Calculated properties

compound, symmetry, system, functional, remark, result, measured
LiScSe2, P3m1, -, PET-OMat-S (machine-learned potential), -, formation energy -1.57 eV per atom, -
TaAg6Sb, P4/mmm, -, GGA-PBEsol, without LO-TO splitting, highest zone-center phonon frequency 163 cm⁻¹, -
AuSnSr2, Amm2, -, r2SCAN meta-GGA, -, density of states within about 0.2 eV of the Fermi level 0.686 states/eV per atom; mean Fermi velocity 3.391 10⁵ m/s; shear modulus (Hill average) 15.80 GPa; Young's modulus (Hill average) 41.51 GPa; Poisson's ratio (Hill average) 0.313; longitudinal speed of sound in a polycrystal 3.058 km/s, -
TaAu3Ni, C2/c, -, PET-OMat-S (machine-learned potential), -, lowest optical phonon at the zone centre (negative if imaginary) -43.37 cm⁻¹, -
Pb4S2Se3Zn, R-3m, -, GGA-PBEsol, doubtful: the cell is unstable against strain in DFT, elastic constant C44 30.03 GPa; Poisson's ratio (Hill average) 0.381; longitudinal speed of sound in a polycrystal 3.208 km/s; transverse speed of sound in a polycrystal 1.406 km/s; elastic Debye temperature 161.4 K, -
LiH3NBr, P21, -, OFR2, doubtful: it includes the strain energy of another functional's geometry, formation energy -0.84 eV per atom, -
chalcopyrite ZnGeP2, I-42d, +2% uniaxial strain along [110], r2SCAN meta-GGA, -, computed band gap 1.42 eV, "unstrained ZnGeP2 (chalcopyrite, I-42d): band gap 2.2 eV (298 K)"
S, R-3m, -, DFT-LDA, -, volume 19.3 Å³ per atom, "S (Fddd): volume 25.76 Å³/atom (298 K, diffraction)"